Compound  Space group  Case  expt.  Method  Remark  Result
ZrCoNiZn  #22  -  -  DFT (r2SCAN)  -  unit-cell parameter a 5.761 Å; b-axis length 5.763 Å; cell length c 6.560 Å; calculated density 8.362 g/cm3; mean nearest-neighbor separation 2.615 Å; shortest Co–neighbor distance in the first coordination shell 2.615 Å
C4Cl6Ge2O4Ru  #14  pressure: 2 GPa  -  rVV10  -  average electron effective mass 3.33 mₑ
Sc2Pt2Al  #71  -  -  vdW-DF-cx  -  cell volume per atom 18 Å³/atom
Sn5Ge10Pb  #156  -  -  SCAN  -  N(E) within ~0.4 eV of EF 0.122 states/eV per atom
Li4CdN2  #12  (0001) plane strained biaxially by -1.2%  -  DFT (LDA)  doubtful  average electron effective mass 0.61 mₑ
ZrTeS2  #6  -  -  MS-B86bl  -  N(E) within ~0.2 eV of EF 0.053 states/eV per atom
Cu6Ga  #166  in the Cu6Pb lattice  -  HISS+SOC  doubtful: it relaxed to a cell whose proportions differ from the given one's by over 8%  N(E) within ~0.2 eV of EF 0.258 states/eV per atom
Nb3W3Ga2  #155  (11-20) plane strained biaxially by +0.5%  -  CHGNet 0.3.0 (machine-learned potential)  -  cell volume per atom 17 Å³/atom
TiFe2CoNi  #99  -  -  PET-OMat-S (machine-learned potential)  -  Voigt–Reuss–Hill shear modulus 45.20 GPa; modulus of elasticity (Hill average) 123.0 GPa; elastic stiffness constant C11 176.8 GPa; elastic stiffness constant C12 157.6 GPa; elastic stiffness constant C13 122.3 GPa; elastic stiffness constant C33 171.5 GPa
carborundum  #115  -  SiC (R3m): volume 10.33 Å³/atom (diffraction)  PET-OMAD-S (machine-learned potential)  -  cell volume per atom 11 Å³/atom
SnPb5Se3TeS2  #8  -  -  r2SCAN-L  doubtful: it includes the strain energy of another functional's geometry  ΔEf -0.6 eV per atom
SrHg5P4  #164  -  -  MACE-MPA-0 (machine-learned potential)  -  ΔEf 0.0 eV per atom
Co3PdPt2  #38  magnetic moments reversed on every other (010) plane  -  DFT-PBEsol  -  cell volume per atom 13 Å³/atom
Mn4CoPtNi4  #83  (001) plane strained biaxially by +3%  -  optB86b-vdW  not the ground state  net magnetic moment μ 1.7 μB/atom
RhCo7  #187  (11-20) plane strained biaxially by -2.4%  -  PBEsol+DMFT  -  highest long-lived on-site d-electron moment in the paramagnetic (PM) phase 0.905 μ_B; largest instantaneous d-shell magnetic moment 1.657 μ_B; quasiparticle mass renormalisation 2.275
MgMnRu4Ga2  #123  ordered, space group P4/mmm, 67% unlike pairs  -  DFT-PBEsol  -  theoretical band gap 0.0 eV